Ni6Pd2CoFe3 (space group #99) by r2SCAN => density of states within about 0.4 eV of the Fermi energy 0.616 states/eV per atom, electron spin polarization in an energy window around EF -48.40 %, highest spin moment of any atom 3.296 Bohr magnetons
In8N4P2SbAs (space group #8) by vdW-DF-cx => density of states within about 0.4 eV of the Fermi energy 0.129 states/eV per atom
ordered Sc3Sb2Se0.5S0.5 (space group #5) by vdW-DF3-opt1 => density of states within about 0.4 eV of the Fermi energy 0.430 states/eV per atom
Al8PtCoMo2 (space group #146), (10-10) in-plane biaxial strain of -3% by MVS => density of states within about 0.4 eV of the Fermi energy 0.337 states/eV per atom
CrRuIrGa (space group R3m), -2% uniaxial strain along [1-100] by PBEsol (remark: doubtful: the average over energy may be far from the value at the Fermi level itself, and can even change the other way) => density of states within about 0.4 eV of the Fermi energy 0.529 states/eV per atom
Ti6Nb3FeRu2 (space group Cmmm), -4.5% uniaxial strain along [100], other dimensions held by r2SCAN+SOC => density of states within about 0.4 eV of the Fermi energy 0.742 states/eV per atom
CrGa2TeO8 (space group #65), (001) in-plane biaxial strain of +2.4% by PBEsol => density of states within about 0.4 eV of the Fermi energy 0.193 states/eV per atom, electron spin polarization in an energy window around EF 89.94 %, highest spin moment of any atom 1.967 Bohr magnetons, average in-plane normal stress (+ tensile, − compressive) 7.583 GPa
AlZnAg2Te4 (space group #5) by PBEsol => density of states within about 0.4 eV of the Fermi energy 0.491 states/eV per atom
PdNi4FeSb (space group #123), lattice fixed to that of FePt4PdSb by optPBE-vdW => density of states within about 0.4 eV of the Fermi energy 0.895 states/eV per atom, highest spin moment of any atom 3.171 Bohr magnetons
Sr2PtAuIn12 (space group I4/mmm) by mBEEF => density of states within about 0.4 eV of the Fermi energy 0.304 states/eV per atom
Pd4NdLa2Mg4 (space group #71) by SOGGA => density of states within about 0.4 eV of the Fermi energy 1.094 states/eV per atom, electron spin polarization in an energy window around EF 48.84 %, highest spin moment of any atom 3.186 Bohr magnetons
Nb5B6 (space group #65), under uniaxial strain of +1.5% in the [010] direction by r2SCAN => density of states within about 0.4 eV of the Fermi energy 0.284 states/eV per atom, E_strain 3.544 meV atom⁻¹, uniaxial stress (tension positive) 6.990 GPa
ordered Sc3As2Te0.5S0.5 (space group #12) by r2SCAN => density of states within about 0.4 eV of the Fermi energy 0.347 states/eV per atom
Mo3VS8 (space group P-6m2), -0.75% biaxial strain in the (0001) plane by rev-vdW-DF2 => density of states within about 0.4 eV of the Fermi energy 0.186 states/eV per atom, electron spin polarization in an energy window around EF -10.72 %, highest spin moment of any atom 0.601 Bohr magnetons, E_strain 1.780 meV atom⁻¹, average in-plane normal stress (+ tensile, − compressive) -1.999 GPa
Ir3Pb7 (space group Im-3m), on the lattice of Ir3Sn7 by MS2 => density of states within about 0.4 eV of the Fermi energy 0.437 states/eV per atom
WReTe4 (space group #164) by OFR2 => density of states within about 0.4 eV of the Fermi energy 0.411 states/eV per atom, electron spin polarization in an energy window around EF 26.67 %, highest spin moment of any atom 0.817 Bohr magnetons
ordered Hf3.5Ti0.5CN (space group #25) by SCAN => density of states within about 0.4 eV of the Fermi energy 0.473 states/eV per atom
Cu4O3 (space group I41/amd), +1.5% uniaxial strain along [100] by r2SCAN => density of states within about 0.4 eV of the Fermi energy 0.180 states/eV per atom, electron spin polarization in an energy window around EF -6.67 %, highest spin moment of any atom 0.625 Bohr magnetons, E_strain 1.127 meV atom⁻¹, uniaxial stress (tension positive) 1.999 GPa; vs measured: Cu4O3 (I41/amd): ordered moment 0.46 μB (for Cu, on Cu²⁺, the only magnetic site, by neutron diffraction, on a natural single crystal)
NiSeO (space group #198) by r2SCAN => density of states within about 0.4 eV of the Fermi energy 0.644 states/eV per atom
Ir6NbTi5 (space group #71) by r2SCAN => density of states within about 0.4 eV of the Fermi energy 0.576 states/eV per atom
Pt2MnZr (space group #119), 120° spin spiral by AM05 => density of states within about 0.4 eV of the Fermi energy 0.649 states/eV per atom, highest spin moment of any atom 3.304 Bohr magnetons, E − E(FM start) 84.68 meV per Mn atom
TaRbH6 (space group #67), P = 2.5 GPa by r2SCAN+D3(BJ) => density of states within about 0.4 eV of the Fermi energy 0.212 states/eV per atom
Sc3P2Bi (space group #194), uniaxially strained by -4.5% along [0001], zero transverse strain by HSE06 (remark: doubtful: the average over energy may be far from the value at the Fermi level itself, and can even change the other way) => density of states within about 0.4 eV of the Fermi energy 0.264 states/eV per atom
LiGe6 (space group Cmcm) by r2SCAN => density of states within about 0.4 eV of the Fermi energy 0.270 states/eV per atom
In5Ni (space group #140), (001) in-plane biaxial strain of -0.75% by r2SCAN => density of states within about 0.4 eV of the Fermi energy 0.332 states/eV per atom, E_strain 0.593 meV atom⁻¹, average in-plane normal stress (+ tensile, − compressive) -0.435 GPa
VTiHfN4 (space group #36) by HSE06 => density of states within about 0.4 eV of the Fermi energy 0.098 states/eV per atom
NbMoCu2Al4 (space group P-4m2) by LDA => density of states within about 0.4 eV of the Fermi energy 0.631 states/eV per atom
In2Ag6Cu3 (space group #12), lattice fixed to that of Au3Ag6In2 by LDA => density of states within about 0.4 eV of the Fermi energy 0.305 states/eV per atom
Pd2ZrSi3 (space group #139) by PBEsol => density of states within about 0.4 eV of the Fermi energy 0.347 states/eV per atom
Ga6Ba (space group #63) by HSE06 => density of states within about 0.4 eV of the Fermi energy 0.281 states/eV per atom
ordered NbMnRuAl0.75Ga0.25 (space group #215) by PBEsol => density of states within about 0.4 eV of the Fermi energy 0.849 states/eV per atom, electron spin polarization in an energy window around EF -59.16 %, highest spin moment of any atom 0.890 Bohr magnetons
W3TaSe8 (space group #187), under biaxial strain of +1.6% in the (0001) plane, other dimensions fixed by rev-vdW-DF2 => density of states within about 0.4 eV of the Fermi energy 0.217 states/eV per atom, E_strain 7.029 meV atom⁻¹, average in-plane normal stress (+ tensile, − compressive) 3.366 GPa